Calculated properties

HSE06 run on Ra4Ba2Au3As3 (I4/mmm) finished: computed least direct gap = 1.20 eV
r2SCAN run on Th(AsO4)Cl (C2/m) finished: electronic permittivity by r2SCAN = 3.45
r2SCAN+D4 run on (C2H3N3)2(I2) (P-1) finished: energy of formation = 0.01 eV/atom
r2SCAN+U run on FrFeF3 (C2/m) finished: density = 6.26 g/cm³, energy above competing phases = -10 meV/atom
r2SCAN run on Fe3GeAs2 (P-62m) finished: largest atomic moment = 2.50 μB, magnetisation = 0.30 T, size of the spin polarisation at Fermi level = 21 %, lead of parallel spins over the best other order = -104 meV per magnetic atom
r2SCAN+rVV10 run on NbSBr (F-43m), NSP calculation finished: density = 5.12 g/cm³, cohesive energy = 5.01 eV/atom, states at Fermi level = 0.984 per eV per atom
r2SCAN0 run on parascandolaite (KMgF3) finished: net moment = 0.00 μB/atom
PBE run on Np2Pd2In (P4/mbm) finished: density = 11.77 g/cm³, energy above competing phases = 119 meV/atom, cohesive energy = 4.23 eV/atom, states at Fermi level = 1.95 per eV per atom
r2SCAN run on SrMg3Pd2 (P6/mmm) finished: net moment = 0.00 μB/atom
r2SCAN+rVV10 run on Mg3TeS2 (Imm2) finished: net moment = 0.00 μB/atom
r2SCAN+U run on Li4Mn5O12 (C2) finished: energy of formation = -1.99 eV/atom
r2SCAN run on KLiCrO4 (P6_3) finished: density = 2.49 g/cm³, energy above competing phases = -2 meV/atom, cohesive energy = 4.62 eV/atom
r2SCAN+rVV10 run on Cs3BP2 (R-3m) finished: volume = 34.3 Å³/atom; vs lab value: Cs3BP2 (C2/c): volume 36.78 Å³/atom (diffraction)
r2SCAN+rVV10 run on Cu2Sb (Fm-3m) finished: volume = 17.9 Å³/atom; vs lab value: Cu2Sb (P4/nmm): volume 16.28 Å³/atom (diffraction)
HSE06 run on BaGaSiH (P-3m1) finished: computed band gap = 0.37 eV
r2SCAN+U run on Na4FeO2Cl3 (P2/m) finished: energy of formation = -1.81 eV/atom